Simulation summary

formula	space group	case	functional	remark	formation enthalpy [eV per atom]	experiment
orthorhombic Ti2IrNiGe2	#31	-	PET-OMat-S (machine-learned potential)	-	-0.7	-
MgZnCd4O6	Cm	-	DFT-r2SCAN	doubtful: it includes the strain energy of another functional's geometry	-1.5	-
rhombohedral GeSb2Se2Te2	#160	free-standing 2D crystal, 1L	MACE-MPA-0 (machine-learned potential)	doubtful: it includes the strain energy of another functional's geometry	-0.2	-
Nb6C5N	P-31m	-	DFT-PBE	-	-0.6	-
monoclinic SnGeO4	#14	-	DFT-r2SCAN	doubtful: it includes the strain energy of another functional's geometry	-1.7	-
alpha-SnS	#62	-	rVV10	-	-0.6	formation enthalpy -24 kcal/mol (298 K)
YGaInN3	Cm	-	MACE-MPA-0+D3(BJ) (machine-learned potential)	-	-0.7	-
trigonal GaAlNAs	#156	-	DFT-PBEsol	doubtful: it includes the strain energy of another functional's geometry	-0.3	-
trigonal Sn2GeSe6	#162	free-standing 2D crystal, 1L	SevenNet-0+D3(BJ) (machine-learned potential)	-	-0.3	-
rhombohedral ScCdInO4	#160	-	DFT-PBEsol	doubtful: it includes the strain energy of another functional's geometry	-2.1	-
monoclinic Cs2CrFeCl6	#12	-	vdW-DF	doubtful: it includes the strain energy of another functional's geometry	-1.7	-
trigonal TlIn2P3	#156	-	MACE-MPA-0 (machine-learned potential)	-	-0.1	-
tetragonal RuNi6Al7	#123	-	MS2	doubtful: it includes the strain energy of another functional's geometry	-0.7	-
SnGeSi4	P-1	-	DFT-r2SCAN	doubtful: it includes the strain energy of another functional's geometry	0.1	-
monoclinic Sn2ZrTiS8	#10	-	MACE-MPA-0 (machine-learned potential)	doubtful: it includes the strain energy of another functional's geometry	-0.8	-
Li4TeSeO8	Amm2	-	PBE+D3(BJ)	doubtful: it includes the strain energy of another functional's geometry	-1.4	-
orthorhombic Hf4ZrNbC2N4	#38	-	DFT-PBEsol	-	-1.6	-
ferroelectric LiTaO3	-	-	DFT-PBE	doubtful: it includes the strain energy of another functional's geometry	-2.8	formation enthalpy -1416 kJ/mol (rhombohedral, powder, 298 K, oxide melt solution calorimetry with thermochemical cycle)
rhombohedral Al2NP	#160	-	DFT-r2SCAN	doubtful: it includes the strain energy of another functional's geometry	-0.8	-
orthorhombic Hf2SnGeO8	#71	-	MACE-MPA-0 (machine-learned potential)	-	-2.7	-
orthorhombic PbSiGeC	#24	-	optB88-vdW	doubtful: it includes the strain energy of another functional's geometry	0.6	-
monoclinic In2AlGaMg2O8	#6	-	DFT (LDA)	doubtful: it includes the strain energy of another functional's geometry	-2.4	-
Ta3WGe4Si4	Cm	-	DFT-PBEsol	-	-0.4	-
tetragonal RuAl2	#139	-	DFT-PBEsol	-	-0.7	-